- BeCLi2O4 (I-4): r2SCAN meta-GGA formation energy per atom -2.11 eV per atom
- K2PtBr4 (P4/mmm): HSE06+D3 formation energy per atom -1.26 eV per atom [measured: formation enthalpy -915 kJ/mol (298 K)]
- Cl6K2MnPd (P21/c): r²SCAN+U formation energy per atom -1.55 eV per atom
- K2Ni5P5 (I4/m): r²SCAN+rVV10 formation energy per atom -0.49 eV per atom
- Br6CdK2Mg (Pmn21): G0W0 with the Bethe-Salpeter equation (from r²SCAN) theoretical G0W0+BSE optical gap 5.06 eV, lowest direct exciton energy (G0W0+BSE) 5.09 eV, theoretical excitonic binding energy entering the optical bandgap 0.62 eV
- As2RbRh2 (I4/mmm): r²SCAN+rVV10 magnetic moment 0.00 μB per atom
- Br9Rb3Sb2 (P-3m1): r²SCAN+rVV10 magnetic moment 0.00 μB per atom
- TaIrGe (F-43m): DFT (PBE) theoretical lowest direct bandgap 1.64 eV
- BeNi3Sc3Si2 (P-62m): r2SCAN meta-GGA formation energy per atom -0.67 eV per atom
- full-Heusler LuNi2Sn: r2SCAN meta-GGA magnetic moment 0.00 μB per atom
- C2CaMgO6 (R32): HSE06 hybrid DFT volume per atom 11.0 Å³ per atom [measured: C2CaMgO6 (R-3): volume 10.67 Å³/atom (diffraction)]
- Li5NaO3 (Amm2): r2SCAN meta-GGA magnetic moment 0.00 μB per atom
- Ga8KPt4 (I4/m): DFT (PBE) formation energy per atom -0.43 eV per atom
- Be5As2Se2 (P-4m2): r2SCAN meta-GGA theoretical bandgap energy 1.53 eV
- B2FO4Sc (Amm2): r2SCAN meta-GGA magnetic moment 0.00 μB per atom
- NaCuMn2F8 (P-1): r²SCAN+U density 3.88 g/cm^3, energy above the convex hull of competing phases 7 meV per atom